Calculated properties

LuAl3N4 (P3m1, trigonal) by DFT-PBEsol → cell volume per atom 11.8 A^3/atom
HfZr2O6 (Immm, orthorhombic), at a pressure of 4 GPa by PET-OMat-S (machine-learned potential) → cell volume per atom 10.9 A^3/atom
calcium ferrite (I41/amd, tetragonal) by PET-OMat-S (machine-learned potential) (remark: doubtful: it relaxed to a cell whose proportions differ from the given one's by over 8%) → cell volume per atom 12.5 A^3/atom
pyrite copper disulfide by DFT-PBEsol → cell volume per atom 15.5 A^3/atom [measured: volume 16.17 Å³/atom (diffraction)]
In3GaP3As (Ima2, orthorhombic) by DFT-PBE → cell volume per atom 25.7 A^3/atom
Ba2ZrTiSe6 (Pmm2, orthorhombic) by DFT-PBE → cell volume per atom 28.1 A^3/atom
elpasolite CLYC, uniaxial strain ε = +2% along [110] by optB88-vdW → cell volume per atom 28.8 A^3/atom [measured: unstrained Cs2LiYCl6 (Fm-3m): volume 28.82 Å³/atom (diffraction)]
InGaS2 (P-3m1, trigonal) by PET-OMAD-S+D3(BJ) (machine-learned potential) → cell volume per atom 22.4 A^3/atom
Co3NiSi8 (Cmmm, orthorhombic), uniaxial strain ε = +1.5% along [100] by DFT-PBE → cell volume per atom 13.0 A^3/atom
SiSn (P-3m1, trigonal) by GFN1-xTB (tight binding) → cell volume per atom 26.4 A^3/atom
Sb2RuAlO6 (C2/m, monoclinic) by DFT-PBEsol → cell volume per atom 11.6 A^3/atom
SrCu2Ga (R-3m, rhombohedral), uniaxial strain ε = -0.5% along [0001] by PET-MAD-S 1.6 (machine-learned potential) → cell volume per atom 20.6 A^3/atom [measured: unstrained SrCu2Ga (R-3m): volume 20.96 Å³/atom (diffraction)]
RbBF4 (Cmcm) by DFT (r2SCAN) → cell volume per atom 18.0 A^3/atom [measured: RbBF4 (Pnma): volume 15.61 Å³/atom (diffraction)]
YCuOS (Pmm2), +2.4% biaxial strain in the (001) plane by DFT-PBE → cell volume per atom 17.7 A^3/atom
TaWNb2P4 (Amm2, orthorhombic) by DFT-PBEsol → cell volume per atom 15.2 A^3/atom
LuCoMnO4 (R3m, rhombohedral), -1.5% (0001) biaxial strain by PET-OMat-S (machine-learned potential) → cell volume per atom 12.2 A^3/atom